## Pb4SiC3 [P3m1], at 2 GPa
GGA-PBE results
near-Fermi-level density of states (DOS, window half-width ≈ 0.2 eV): 0.310 states/eV per atom

## BaTaO3 [Pm-3m], -3% biaxial strain in the (001) plane, other dimensions held
GGA-PBE results
near-Fermi-level density of states (DOS, window half-width ≈ 0.2 eV): 0.214 states/eV per atom

## PdFe [Pm-3m]
r²SCAN results
remark: not the ground state
near-Fermi-level density of states (DOS, window half-width ≈ 0.2 eV): 1.055 states/eV per atom
average electron speed at the Fermi level: 3.333 10⁵ m/s
spin polarization around the Fermi energy: -76.44 %
maximum site-projected spin moment: 3.304 μB
experimental value: PdFe (P4/mmm): ordered moment = 3.01 μB (powder, for Fe, neutron diffraction at room temperature)

## Ir1 Pt3 Si4 [Pm], -2.4% isotropic strain within the (010) plane
GGA-PBE results
near-Fermi-level density of states (DOS, window half-width ≈ 0.2 eV): 0.224 states/eV per atom
strain-induced change in total energy: 13.81 meV atom⁻¹
mean in-plane stress σ_∥ (positive = tensile): -6.360 GPa

## titanium aluminide [C2/m]
revPBE results
near-Fermi-level density of states (DOS, window half-width ≈ 0.2 eV): 0.641 states/eV per atom

## Cu2 O4 Sn1 Zn1 [P4mm]
vdW-DF-C09 results
remark: doubtful: it relaxed to a cell whose proportions differ from the given one's by over 8%
near-Fermi-level density of states (DOS, window half-width ≈ 0.2 eV): 0.321 states/eV per atom

## Ge1 Pt4 Si3 [R3m]
TPSS results
near-Fermi-level density of states (DOS, window half-width ≈ 0.2 eV): 0.220 states/eV per atom

## Cd [R-3m]
GGA-PBE results
near-Fermi-level density of states (DOS, window half-width ≈ 0.2 eV): 0.327 states/eV per atom
elastic stiffness c11: 58.33 GPa
elastic stiffness c12: 39.71 GPa
elastic stiffness c13: 29.88 GPa
elastic stiffness c33: 30.36 GPa
elastic stiffness c44: -2.96 GPa

## RuSi [P63/mmc]
GGA-PBE results
near-Fermi-level density of states (DOS, window half-width ≈ 0.2 eV): 0.312 states/eV per atom
average electron speed at the Fermi level: 4.441 10⁵ m/s
structural energy difference relative to the P213 form: 598.6 meV atom⁻¹

## Hf1 Se2 Te2 Ti1 [P3m1], -0.5% isotropic strain within the (0001) plane
PBE+D3(BJ) results
remark: doubtful
near-Fermi-level density of states (DOS, window half-width ≈ 0.2 eV): 0.348 states/eV per atom

## C1 N1 Ti2 [R-3m], uniaxially strained by -0.8% along [0001]
GGA-PBEsol results
near-Fermi-level density of states (DOS, window half-width ≈ 0.2 eV): 0.329 states/eV per atom
strain-induced change in total energy: 0.903 meV atom⁻¹
uniaxial tensile stress (negative in compression): -3.634 GPa

## Al2 Fe1 Ru1 [P4/mmm]
GGA-PBEsol results
near-Fermi-level density of states (DOS, window half-width ≈ 0.2 eV): 0.947 states/eV per atom
average electron speed at the Fermi level: 3.514 10⁵ m/s
spin polarization around the Fermi energy: -47.87 %
maximum site-projected spin moment: 0.870 μB

## fluorite-type PtSn2, -2.4% isotropic strain within the (001) plane
GGA-PBE results
near-Fermi-level density of states (DOS, window half-width ≈ 0.2 eV): 0.354 states/eV per atom
average electron speed at the Fermi level: 8.726 10⁵ m/s
strain-induced change in total energy: 9.933 meV atom⁻¹
mean in-plane stress σ_∥ (positive = tensile): -3.154 GPa

## PbVN2 [R-3m]
GGA-PBE results
remark: doubtful
near-Fermi-level density of states (DOS, window half-width ≈ 0.2 eV): 0.313 states/eV per atom

## Ir6 Nb1 W1 [P-6m2], +2% uniaxial deformation along [0001], cell otherwise fixed
GGA-PBEsol results
near-Fermi-level density of states (DOS, window half-width ≈ 0.2 eV): 0.473 states/eV per atom
strain-induced change in total energy: 11.89 meV atom⁻¹
uniaxial tensile stress (negative in compression): 13.32 GPa

## Hf1 Se4 Ta1 [P2/m]
LDA results
near-Fermi-level density of states (DOS, window half-width ≈ 0.2 eV): 0.363 states/eV per atom

## Ni2 Si3 Ta1 Ti2 [Pm]
LDA results
near-Fermi-level density of states (DOS, window half-width ≈ 0.2 eV): 0.857 states/eV per atom

## LiPdGa2 [Fm-3m], at 5 GPa
MS2 results
near-Fermi-level density of states (DOS, window half-width ≈ 0.2 eV): 0.206 states/eV per atom
average electron speed at the Fermi level: 11.21 10⁵ m/s

## N5 Nb2 Ti2 V1 [R3m], +1.5% isotropic strain within the (0001) plane
GGA-PBEsol results
near-Fermi-level density of states (DOS, window half-width ≈ 0.2 eV): 0.486 states/eV per atom

## V4Zn5 [I4/mmm], +1.6% biaxial strain in the (001) plane
AM05 results
near-Fermi-level density of states (DOS, window half-width ≈ 0.2 eV): 0.646 states/eV per atom

## NaAu2 [Fd-3m]
LDA results
near-Fermi-level density of states (DOS, window half-width ≈ 0.2 eV): 0.215 states/eV per atom
VRH shear modulus G: 35.42 GPa
E_VRH: 94.57 GPa
elastic stiffness c11: 128.5 GPa
elastic stiffness c12: 78.94 GPa
elastic stiffness c44: 45.03 GPa

## B2 MgPd, uniaxially strained by +1% along [001]
r²SCAN results
near-Fermi-level density of states (DOS, window half-width ≈ 0.2 eV): 0.406 states/eV per atom
strain-induced change in total energy: -0.219 meV atom⁻¹
uniaxial tensile stress (negative in compression): -0.944 GPa

## CrFeCN [P3m1]
r²SCAN results
near-Fermi-level density of states (DOS, window half-width ≈ 0.2 eV): 0.802 states/eV per atom
average electron speed at the Fermi level: 3.222 10⁵ m/s
spin polarization around the Fermi energy: 11.72 %
maximum site-projected spin moment: 2.081 μB

## Cd1 S2 Sn1 [P4/mmm]
LDA results
near-Fermi-level density of states (DOS, window half-width ≈ 0.2 eV): 0.181 states/eV per atom
average electron speed at the Fermi level: 7.109 10⁵ m/s